Calculated properties

BEEF-vdW run on Rb3KCu2As2 (Pm, #6) finished: atomic volume = 33 Å³/atom
PBEsol run on U3Si2B2 (I4/mmm, #139) finished: atomic volume = 16 Å³/atom
PET-MAD-S 1.6 (machine-learned potential) run on Ag2CuBi3 (P3m1, #156) (remark: doubtful: it relaxed to a cell whose proportions differ from the given one's by over 8%) finished: atomic volume = 25 Å³/atom
r2SCANh run on YAlB2O6 (R-3) finished: atomic volume = 10 Å³/atom
r2SCAN+D3(BJ) run on RuO4 (C2/c) finished: atomic volume = 15 Å³/atom
MS1 run on TiRuRhB (F-43m) finished: atomic volume = 12 Å³/atom
r2SCAN run on TaNbN2 (P-3m1), +1.5% biaxial strain in the (11-20) plane finished: atomic volume = 11 Å³/atom
SevenNet-l3i5 (machine-learned potential) run on Sr2YO3 (P-3m1, #164), P3m1 ordering, 17% unlike pairs finished: atomic volume = 16 Å³/atom
r2SCAN run on PtTi (P213) finished: atomic volume = 16 Å³/atom [lab value: PtTi (Pm-3m): volume 16.26 Å³/atom (diffraction)]
r2SCAN run on FePt3 (R-3m) finished: atomic volume = 15 Å³/atom [lab value: FePt3 (Pm-3m): volume 14.42 Å³/atom (diffraction)]
PBEsol run on In3Al2N2As3 (Imm2, #44) finished: atomic volume = 20 Å³/atom
PET-OMAD-S (machine-learned potential) run on Mo2ZnC (R3m) finished: atomic volume = 13 Å³/atom
PBEsol run on AgInTe2 (P3m1), +1.6% biaxial strain in the (0001) plane finished: atomic volume = 34 Å³/atom [lab value: unstrained AgInTe2 (I-42d): volume 33.02 Å³/atom (diffraction)]
PET-OMAD-S (machine-learned potential) run on Sc4CoRu3C8 (I-42m, #121) finished: atomic volume = 11 Å³/atom
PBEsol run on La2YO2 (I4/mmm), +2.4% uniaxial strain along [100] finished: atomic volume = 28 Å³/atom
r2SCAN+SOC run on Cu5Cd2Al (I4/mmm, #139) finished: atomic volume = 14 Å³/atom
r2SCAN run on MgCd4S3Te2 (R3m, #160), +3% strain applied along the [0001] axis finished: atomic volume = 29 Å³/atom
HSE06 run on Sr2AsCl (R-3m, #166) finished: atomic volume = 32 Å³/atom
PET-MAD-S 1.6 (machine-learned potential) run on Li2InBS4 (I-4, #82) finished: atomic volume = 19 Å³/atom
PBEsol run on Hf2Nb2WC5 (R3m), +1.6% biaxial strain in the (0001) plane finished: atomic volume = 12 Å³/atom
PBEsol run on Ag2CuAsS4 (Aem2, #39) finished: atomic volume = 20 Å³/atom
GFN1-xTB (tight binding) run on zirconium triselenide (ZrSe3) (P21/m, #11), +2% biaxial strain parallel to (001) finished: atomic volume = 23 Å³/atom [lab value: unstrained ZrSe3 (P21/m): volume 23.74 Å³/atom (diffraction)]
r2SCAN+rVV10 run on Pd8Cu (I4/mmm, #139) finished: atomic volume = 14 Å³/atom
PBEsol run on MnFe3Co3Pt (P4mm, #99) (remark: not the ground state) finished: atomic volume = 12 Å³/atom